Simulation summary

crystal	symmetry	method	atomic volume at room temperature with phonon contributions (PBEsol) [Å³/atom]	measured
WReO6	Fm-3m, no. 225	PBEsol, at 300 K with vibrations	13.48	-
CeRuC2	Cmcm, no. 63	PBEsol, at 300 K with vibrations	13.13	-
CaBe2Ge2-type PrIr2Si2	-	PBEsol, at 300 K with vibrations	17.17	-
Zr2CuSb3	P-4m2, no. 115	PBEsol, at 300 K with vibrations	21.62	volume 22.51 Å³/atom (diffraction)
ErAg2In	Fm-3m, no. 225	PBEsol, at 300 K with vibrations	20.23	volume 20.37 Å³/atom (diffraction)
Na2Sr2PbO5	P-1, no. 2	PBEsol, at 300 K with vibrations	14.94	-
Na2SrHgSb2	P3m1, no. 156	PBEsol, at 300 K with vibrations	28.00	-
PmAlSi	I4_1md, no. 109	PBEsol, at 300 K with vibrations	21.01	-
Li2B4O7	I41cd	PBEsol, at 300 K with vibrations	9.16	volume 8.89 Å³/atom (diffraction)
CrB-type ZrSi	-	PBEsol, at 300 K with vibrations	17.39	volume 17.49 Å³/atom (diffraction)
TbTa4C5	R-3m	PBEsol, at 300 K with vibrations	11.80	-
YbPdAl	Pnma, no. 62	PBEsol, at 300 K with vibrations	19.42	-
Ba4Sb3	I-43d, no. 220	PBEsol, at 300 K with vibrations	39.94	-
GaSi2As	P3m1	PBEsol, at 300 K with vibrations	21.44	-
CrB-type HfAl	Cmcm, no. 63	PBEsol, at 300 K with vibrations	18.66	-
Ti2Mo2SnC3	P3m1	PBEsol, at 300 K with vibrations	12.12	-